## In3N2P [P3m1], +3% uniaxial strain along [11-20]
HSE06 results
density of states within about 0.4 eV of the Fermi level: 0.048 states/eV per atom
energy relative to the unstrained cell: 5.921 meV/atom
uniaxial stress, positive in tension: 3.463 GPa

## Si3Ge2Sn [I-4m2, No. 119], external pressure of 2 GPa
PET-MAD-S 1.6 (machine-learned potential) results
mean lattice thermal conductivity at 300 K: 25.96 W/(m K)
lattice thermal conductivity across the c axis at 300 K: 30.85 W/(m K)
mean lattice thermal conductivity at 300 K with a single isotope of each element: 28.65 W/(m K)

## YScCu [I4mm, No. 107]
HSE06 results
elastic constant C13: 40.68 GPa
elastic constant C33: 111.3 GPa
elastic constant C44: 36.43 GPa
Poisson's ratio (Hill average): 0.256
longitudinal speed of sound in a polycrystal: 4.824 km/s
transverse speed of sound in a polycrystal: 2.763 km/s

## GaAl4As3P2 [R3m]
PBEsol results
remark: doubtful
lattice thermal conductivity along the c axis at 300 K: 25.79 W/(m K)

## Hf2TiS2Se4 [P3m1, No. 156]
r2SCAN+D3(BJ) results
lowest optical phonon at the zone centre (negative if imaginary): 19.26 cm⁻¹

## Ta2RuCN2 [Pm]
MS-PBEl results
energy of formation: -0.11 eV/atom

## Mn4Al3Ge [P4/mmm, No. 123]
PBEsol results
density: 6.316 g/cm³
mean distance to the nearest neighbour: 2.505 Å
lattice constant a: 2.859 Å
lattice constant c: 12.01 Å
mean distance from the Mn site to its first shell of neighbours: 2.617 Å

## Cs2Pt [Fm-3m]
PBEsol results
calculated band gap: 1.36 eV

## Y3PS2 [P-3m1, No. 164]
r²SCAN results
lattice constant a: 3.947 Å
lattice constant c: 9.663 Å
density: 4.607 g/cm³
mean distance to the nearest neighbour: 2.772 Å

## Ta5Au [Cmmm, No. 65]
PBEsol+SOC results
density of states within about 0.2 eV of the Fermi level: 0.910 states/eV per atom

## SrPtO3 [Imma, No. 74]
PET-OMat-S (machine-learned potential) results
lowest optical phonon at the zone centre (negative if imaginary): 40.83 cm⁻¹

## NaLi2F3 [Immm, No. 71]
AM05 results
mean electron mass: 0.67 m_e

## Y2NBi [P4/nmm, No. 129], (110) biaxial strain, ε = -2%
HSE06 results
density of states within about 0.2 eV of the Fermi level: 0.049 states/eV per atom
energy relative to the unstrained cell: 11.70 meV/atom
mean in-plane stress, positive in tension: -4.228 GPa

## γ-GaSe [R3m], +1% uniaxial strain along [1-100]
DD-r2SCANH results
calculated smallest direct gap: 2.120 eV
experimental value: unstrained GaSe (R3m): band gap 2.0 eV

## GeIBr2 [C2/m, No. 12], external pressure of 8 GPa
optB88-vdW results
remark: without LO-TO splitting
top optical phonon: 314 cm-1

## LiO [P-6m2], at 12 GPa
r²SCAN results
lattice constant a: 2.976 Å
lattice constant c: 3.799 Å
density: 2.615 g/cm³
mean distance to the nearest neighbour: 1.746 Å
shortest distance from Li to its first shell of neighbours: 1.879 Å
longest distance from Li to its first shell of neighbours: 2.061 Å
experimental value: LiO (P63/mmc) at ambient pressure: density 2.3 g/cm³